Calculations on CsAgF2 (R-3m) (on the lattice of RbAgF2) with HSE06+BSE yield an exciton binding energy (lowest direct state) of 2.715 eV, an energy of the first bright exciton of 3.671 eV and a refractive index at λ = 589 nm from the Bethe–Salpeter equation of 1.782. Calculations on Zr2N2Te (No. 194) (at 15 GPa) with revTPSS yield a D(E) averaged from about 0.2 eV below to about 0.2 eV above EF of 0.083 states/eV per atom. Calculations on BaPdAgGa (R3m) with r2SCAN yield an atomic volume of 25.1 Å3/atom. Calculations on the Cr-Mn-Al compound Cr2Mn3Al (No. 123) (-1.5% biaxial strain in the (001) plane) with r2SCAN yield a D(E) averaged from about 0.2 eV below to about 0.2 eV above EF of 0.495 states/eV per atom, a strain energy per atom of 8.724 meV atom⁻¹ and a ⟨σ∥⟩ (tension positive) of -8.493 GPa. Calculations on ε-diindium trisulfide with r2SCAN yield a mass per unit volume of 4.851 g/cc, an avg. NN distance rNN of 2.569 Å, a lattice parameter along the a axis of 6.601 Å, a c-axis lattice parameter of 17.73 Å and a shortest In nearest-neighbor distance of 2.569 Å. Measurements on it find a = 6.561, c = 17.57 Å (diffraction). Measurements on In2S3 (β, I41/amd) find a density of 4.63 g/cm³ (300 K). Calculations on RbNa2LaI6 (R3) with PBEsol yield a K0 of 12 GPa. With PBEsol, we obtain for the barium titanium oxide Ba3Ti2O7 (No. 42) an atomic volume of 14.0 Å3/atom. Calculations on CdCN2 (R-3m) with HSE06 yield a computed VBM–CBM gap of 3.63 eV. With rev-vdW-DF2, we obtain for the tungsten molybdenum germanide WMoGe4 (No. 12) (remark: doubtful: it includes the strain energy of another functional's geometry) an E_f of 0.03 eV/atom. With r2SCAN, we obtain for GePbSi3C4Sn (No. 1) an atomic volume of 14.6 Å3/atom. With SevenNet-0 (machine-learned potential), we obtain for the Rh-Pt compound Rh5Pt (No. 65) a K0 of 261 GPa. With r2SCAN, we obtain for the yttrium nickel phosphide YNiP2 (No. 119) an E_f of -1.16 eV/atom.